* Ir₃Ti (P6₃/mmc), (10-10) facet, 9.5 Å film: DFT (r2SCAN) computed bandgap energy 0.00 eV
* Zn₄AgLa₅ (P4/mmm), (110) facet, 5.3 Å film: hybrid DFT (HSE06) computed bandgap energy 0.00 eV
* Ni₅Si, (010) surface slab, about 11 Å thick, with Cu for the outermost Ni: hybrid DFT (HSE06) computed bandgap energy 0.00 eV
* ordered MgSe₀.₅Te₀.₅ (R-3m), (11-20) facet, 10.0 Å film: TASK computed bandgap energy 2.35 eV
* ZrScTe (P4/nmm): hybrid DFT (HSE06) computed bandgap energy 0.00 eV
* Ta6Al7, (10-11) film, about 13 Å thick, with Si for the outermost Al: hybrid DFT (HSE06) computed bandgap energy 0.00 eV
* Ti5Se4 (I4/m), (110) surface, 20.3 Å film: DFT (r2SCAN) computed bandgap energy 0.00 eV
* Al₂Pt₂MgCa (P-3m1), (10-10) facet, 15.2 Å film: DFT (LDA) computed bandgap energy 0.00 eV
* Cu₅Pd₆Ta (Cmmm), (010) facet, 5.9 Å film: hybrid DFT (HSE06) computed bandgap energy 0.00 eV
* SnO (Pca2₁), freestanding sheet, 2 layers: hybrid DFT (HSE06) computed bandgap energy 2.90 eV; vs measured: SnO (P4/nmm): optical gap = 4.2 eV (nanostructure, 1 layer, electron energy-loss onset)
* V₂ZrB₂ (I4/mmm), (100) facet, 5.1 Å film: DFT (r2SCAN) computed bandgap energy 0.00 eV
* CsRbAuP (Ama2), (110) surface, 12.2 Å film: HLE16 computed bandgap energy 0.00 eV
* K₂RbBr₃ (P1): hybrid DFT (HSE06) computed bandgap energy 5.31 eV
* PdHfAs (P-62m), (10-10) facet, 23.0 Å film: hybrid DFT (HSE06) computed bandgap energy 0.00 eV
* RuV₃ (Cmcm), (001) facet, 4.2 Å film: HSE03 computed bandgap energy 0.00 eV
* ordered IrIn₀.₂Ga₀.₈ (P4/mmm): hybrid DFT (HSE06) computed bandgap energy 0.00 eV
* CoScCs₂Br₆ (P-3m1): hybrid DFT (HSE06) computed bandgap energy 2.01 eV
* BiGa (P2/m): hybrid DFT (HSE06) computed bandgap energy 0.00 eV
* ScSe₂ (C2/m), (001) facet, 20.9 Å film: hybrid DFT (HSE06) computed bandgap energy 1.31 eV
* CoAsS (Pca21), (010) surface, 16.5 Å film: hybrid DFT (HSE06) computed bandgap energy 1.06 eV; vs measured: bulk CoAsS (cobaltite, Pca21): band gap = 0.6 eV (298 K)
* TaN (I41md): TM computed bandgap energy 0.61 eV; vs measured: TaN (ε, hexagonal, P-62m): band gap = 0 eV (a metal, no gap)
* PtHfGe (P-62m), (10-10) facet, 11.6 Å film: DFT (PBEsol) computed bandgap energy 0.00 eV
* Ni2B (Pnma), (001) surface, 12.5 Å film: DFT (PBEsol) computed bandgap energy 0.00 eV; vs measured: bulk Ni2B (I4/mcm): band gap = 0 eV (metallic, no gap)
* SrGeOSe₂ (P2₁2₁2₁), (100) facet, 4.6 Å film: hybrid DFT (HSE06) computed bandgap energy 3.39 eV; vs measured: bulk SrGeOSe2 (orthorhombic, P212121): band gap = 3.16 eV
* SnSi5C2 (Pmm2): hybrid DFT (HSE06) computed bandgap energy 0.00 eV
* Al₂VTi (P4/mmm): hybrid DFT (HSE06) computed bandgap energy 0.00 eV
* CuBaGe₃, (100) surface slab, about 9 Å thick (on the ordered crystal's own axes), with Pt for the outermost Cu: hybrid DFT (HSE06) computed bandgap energy 0.00 eV
* Sc₂S₃ (R-3c): DFT (PBEsol) computed bandgap energy 1.43 eV; vs measured: Sc2S3 (Fddd): band gap = 2.78 eV
* Cd₄SiGe₃P₄As₄ (P1): DFT (PBEsol) computed bandgap energy 0.45 eV
* Au₃SbBi₂ (Cmcm), (100) facet, 6.8 Å film: hybrid DFT (HSE06) computed bandgap energy 0.00 eV
* K2NiF4-type Ca₂SiO₄, (100) facet, 8.9 Å film: HSEsol computed bandgap energy 3.76 eV
* LaBaNO (R3m), (11-20) facet, 7.5 Å film: r2SCAN+rVV10 computed bandgap energy 1.14 eV